crystal; symmetry; system; functional; remark; result; experimental value
umangite (Cu3Se2); -; (001) face; r2SCAN meta-GGA; -; work function φ 5.16 eV; -
rosiaite-type CaSb2O6; -; -; r2SCAN meta-GGA; -; magnetic moment 0.00 μ_B/atom; -
InAsTe; Pnma, #62; (001) face; r2SCAN+rVV10; -; surface energy σ 0.18 J m⁻²; -
CaSn2O3; Pnma, #62; -; r2SCAN+rVV10; -; magnetic moment 0.00 μ_B/atom; -
ZrVAl; Amm2, #38; -; r2SCAN meta-GGA; -; formation enthalpy -0.33 eV per atom; -
BaBiO(BO3); Pnma, #62; -; HSE06 hybrid DFT; -; "computed minimum vertical gap between the valence and conduction bands 5.14 eV; computed energy gap including spin-orbit interaction 4.74 eV"; -
Ag2MgSiO4; Pc, #7; -; HSE06 hybrid DFT; -; formation enthalpy -1.84 eV per atom; -
B2 LaZn; -; (211) face; r2SCAN meta-GGA; on (211), N next to La, H to La and Zn; r²SCAN co-adsorption energy of adjacent NH3 fragments -1.89 eV; -
Nb6InBi; Pm-3, #200; neutral Nb monovacancy, Nb-rich; r2SCAN+rVV10; -; formation energy E_f 1.98 eV; -
BaCaTe2; R-3m, #166; -; r2SCAN+rVV10; -; compression modulus 37 GPa; -
TbCu3Te3; R-3; neutral Te vacancy; r2SCAN+rVV10; 4f moments left out; change in net magnetic moment per vacancy 0.00 μB; -
CsCu2NbTe4; Pna21; -; HSE06 hybrid DFT; -; computed minimum vertical gap between the valence and conduction bands 1.73 eV; -
Sn(SCN)2; P-1; -; r2SCAN+rVV10; -; "density 2.86 g/cm^3; energy above the convex hull of competing phases 360 meV/atom; E_coh 4.82 eV per atom"; -
Co2Ni; Pnma, #62; -; r2SCAN meta-GGA; -; formation enthalpy 0.00 eV per atom; -
Ag7CuCd4Si4S16; I-4, #82; -; HSE06 with spin-orbit coupling; -; "relative weight of the Rashba component in the HSE06 conduction-band-edge spin texture 0.00 %; valence-band-edge valley splitting calculated with HSE06 0.000 meV; E_g^dir − E_g (HSE06+SOC) 0.00 eV"; -
Mo2O4(PO4); P212121, #19; -; r2SCAN+U; the magnetic order is undecided; magnetic moment 0.09 μ_B/atom; -
GdCu4Hg; F-43m; -; r2SCAN meta-GGA; -; formation enthalpy -0.22 eV per atom; -
AuSb; P63/mmc; -; r2SCAN+rVV10; -; magnetic moment 0.00 μ_B/atom; -
MnCo2Ni8; C2/m, #12; -; r2SCAN meta-GGA; -; "density 8.97 g/cm^3; energy above the convex hull of competing phases 24 meV/atom; E_coh 4.60 eV per atom; density of states at the Fermi energy 0.78 per eV per atom"; -
Li15CuTa16O48; P-1, #2; -; r2SCANh; -; magnetic moment 0.00 μ_B/atom; -
CaFe2B6; Immm; -; r2SCAN meta-GGA; -; "density 4.49 g/cm^3; energy above the convex hull of competing phases 43 meV/atom; E_coh 5.75 eV per atom; density of states at the Fermi energy 0.17 per eV per atom"; -
monoclinic double perovskite Sr2CoWO6; -; -; r2SCAN+U; -; "maximum atomic magnetic moment μ_max 2.62 μB; saturation magnetisation μ_0M_s 0.00 T; ferromagnetic stabilization energy relative to the lowest competing magnetic order -8 meV per magnetic atom"; ordered moment 2.35 μB (powder, for Co, 4 K, neutron diffraction)
BiTaO4; Pbcn; -; DD-r2SCANH with spin-orbit coupling; -; smallest vertical gap relative to the band gap E_g, both from DD-r2SCANH 0.07 eV; -
SrHgS2; C2/m, #12; -; HSEsol; -; formation enthalpy -1.27 eV per atom; -